When Ga<sub>3</sub>AlSb<sub>4</sub> [Amm2] (ε = +2.4% along [001], all other strain components zero) is calculated with GGA-PBEsol, the wavenumber of the lowest-lying optical phonon at the Brillouin zone centre (negative if imaginary) is 41.71 cm⁻¹.

We ran HSE on BeAg2SnTe4 (beryllium silver tin telluride) [I-4] and found that its formation energy per atom is -0.30 eV atom⁻¹.

We ran r²SCAN on Ca<sub>2</sub>Pt<sub>3</sub>Cu [R-3m] and found that its out-of-plane (c-axis) ρλ product is 15.53 10⁻¹⁶ Ω m².

When AlSe [Pnnm] is calculated with GGA-PBEsol, the formation energy per atom is -0.59 eV atom⁻¹.

When Pt2Si [P4/nmm] is calculated with GGA-PBEsol (remark: doubtful: the average over energy may be far from the value at the Fermi level itself, and can even change the other way), the average DOS within approximately ±0.2 eV of the Fermi level is 0.225 states/eV per atom.

When BeAgVO<sub>4</sub> [I-4] is calculated with GGA-PBEsol, the static ε<sub>r</sub> is 8.7.

We ran HSE on Ta<sub>2</sub>Os [P-3m1] and found that its wavenumber of the lowest-lying optical phonon at the Brillouin zone centre (negative if imaginary) is 147.8 cm⁻¹.

When Au2CdSiSeTe3 [Cm] is calculated with BEEF-vdW, the wavenumber of the lowest-lying optical phonon at the Brillouin zone centre (negative if imaginary) is -28.76 cm⁻¹.

We ran r²SCAN on NbO [P4/nmm] and found that its average DOS within approximately ±0.2 eV of the Fermi level is 0.706 states/eV per atom and its Fermi-surface average of v<sub>F</sub> is 3.359 10⁵ m/s.

We ran GGA-PBEsol on Mg2CoAg [P4/mmm] (remark: without LO-TO splitting) and found that its highest Γ-point phonon frequency is 307 cm⁻¹.

We ran r²SCAN on chalcopyrite ZnSnSb<sub>2</sub> ((001) in-plane biaxial strain of +3.6%) (remark: without LO-TO splitting) and found that its highest Γ-point phonon frequency is 184 cm⁻¹.

We ran rVV10 on ScGeSe<sub>3</sub> [Cmc2<sub>1</sub>] and found that its wavenumber of the lowest-lying optical phonon at the Brillouin zone centre (negative if imaginary) is 28.96 cm⁻¹.

When Nb<sub>3</sub>CuAg [I4mm] is calculated with HSE, the computed band gap E<sub>g</sub> is 0.00 eV.

When NbTi<sub>5</sub>C<sub>6</sub> [P-3m1] (+1.5% uniaxial strain parallel to [0001]) is calculated with GGA-PBEsol (remark: without LO-TO splitting), the highest Γ-point phonon frequency is 717 cm⁻¹.

We ran HSE on CuAl<sub>4</sub>GaO<sub>8</sub> [R3m] and found that its length of lattice vector a is 5.683 angstrom, its c is 14.15 angstrom, its volumetric mass density is 4.647 g/cm³ and its mean nearest-neighbour distance is 1.863 angstrom.

When BaSrAsBr [R3m] is calculated with PBEsol+D3(BJ), the V/N is 32.7 Å³/atom.

We ran HSE06+D3 on PdSe2I6 [P-1] (at 4 GPa) and found that its V/N is 30.8 Å³/atom.

We ran r²SCAN on SrNi<sub>3</sub> [R-3m] and found that its average DOS within approximately ±0.2 eV of the Fermi level is 0.893 states/eV per atom, its Fermi-surface average of v<sub>F</sub> is 3.051 10⁵ m/s, its VRH shear modulus G is 38.04 GPa, its Young's modulus (Voigt–Reuss–Hill average) is 99.21 GPa, its C<sub>11</sub> is 217.2 GPa and its C<sub>12</sub> is 70.92 GPa.

When MgZn2SSe2 [Cmc21] is calculated with HLE17, the CBM effective mass is 0.22 m₀.

When MgNi<sub>2</sub>Ga [P4/mmm] is calculated with HSE, the computed band gap E<sub>g</sub> is 0.00 eV.

We ran r²SCAN+rVV10 on YZnPO [R-3m] (+2.25% shear strain between [1-100] and [11-20]) and found that its computed band gap E<sub>g</sub> is 1.41 eV.

We ran optB88-vdW on WPd<sub>2</sub> [I4/mmm] and found that its average DOS within approximately ±0.2 eV of the Fermi level is 0.713 states/eV per atom and its Fermi-surface average of v<sub>F</sub> is 1.909 10⁵ m/s.

We ran r²SCAN on CaLaPt<sub>2</sub>As<sub>2</sub> [P-3m1] and found that its wavenumber of the lowest-lying optical phonon at the Brillouin zone centre (negative if imaginary) is 38.02 cm⁻¹.

Experiment gives unstrained GaP (F-43m) a volume of 20.24 Å³/atom (diffraction). We ran LDA on hexagonal GaP ((10-10) in-plane biaxial strain of -1.5%) and found that its V/N is 19.3 Å³/atom.

When InGaAlSb<sub>3</sub> [Cc] is calculated with LDA (remark: doubtful: it includes the strain energy of another functional's geometry), the formation energy per atom is -0.12 eV atom⁻¹.

When GaO [I4/mmm] is calculated with HSE, the computed minimum vertical band gap is 2.827 eV.

When TiCo<sub>5</sub> [P-62m] is calculated with PET-OMat-S (machine-learned potential), the formation energy per atom is -0.12 eV atom⁻¹.

When Zn<sub>8</sub>S<sub>7</sub>Se [P3m1] is calculated with AM05, the formation energy per atom is -0.65 eV atom⁻¹.

When Rb<sub>3</sub>LuBr<sub>6</sub> [R-3] is calculated with GGA-PBEsol, the computed minimum vertical band gap is 4.376 eV.

When AuGeAs<sub>2</sub> [C2/m] (at 10 gigapascals) is calculated with GGA-PBEsol, the wavenumber of the lowest-lying optical phonon at the Brillouin zone centre (negative if imaginary) is 57.41 cm⁻¹.

When MgZnPb<sub>2</sub>Br<sub>8</sub> [C2/m] is calculated with r²SCAN+D3(BJ), the shortest bond length from Mg to its first coordination sphere is 2.693 angstrom and the distance from Mg to its farthest first-shell neighbor is 2.721 angstrom.

When LaNiGa<sub>3</sub> [I-4m2] is calculated with HSE, the formation energy per atom is -0.62 eV atom⁻¹.